Na<sub>2</sub>ZnI<sub>4</sub> in Pnma, orthorhombic
functional: r2SCAN+rVV10
V/N: 36.2 A^3/atom

LaMoBO6 in P21
functional: r2SCAN
V/N: 12.9 A^3/atom
experimental value: volume = 12.79 Å³/atom (293 K, diffraction)

CuBO<sub>3</sub> in Pnma, orthorhombic
functional: r2SCAN+U
V/N: 12.7 A^3/atom

L12 MnNi3 in Pm-3m
functional: r2SCAN
V/N: 11.2 A^3/atom
experimental value: volume = 11.60 Å³/atom (diffraction)

PbBi3 in P-3m1
functional: r2SCAN+rVV10
V/N: 34.7 A^3/atom

MgPtTeO<sub>6</sub> in P4<sub>2</sub>nm, tetragonal
functional: HSE06
V/N: 10.8 A^3/atom

BiFeO3 in Cc
functional: HSE06
V/N: 13.7 A^3/atom
experimental value: BiFeO3 (R3c): volume = 12.47 Å³/atom (295 K, diffraction)

3R-CuInO<sub>2</sub>
functional: HSE06
V/N: 13.7 A^3/atom
experimental value: volume = 13.60 Å³/atom (diffraction)

sulvanite-type Cu<sub>3</sub>TaS<sub>4</sub>
functional: r2SCAN
V/N: 20.7 A^3/atom

SrCo<sub>12</sub>B<sub>6</sub> in R-3m, rhombohedral
functional: r2SCAN
V/N: 10.0 A^3/atom

NiIr<sub>2</sub>S<sub>4</sub> in Fd-3m, cubic
functional: r2SCAN
V/N: 16.7 A^3/atom

(NO<sub>2</sub>)MoOF<sub>5</sub> in Cm, monoclinic
functional: r2SCAN+rVV10
V/N: 12.7 A^3/atom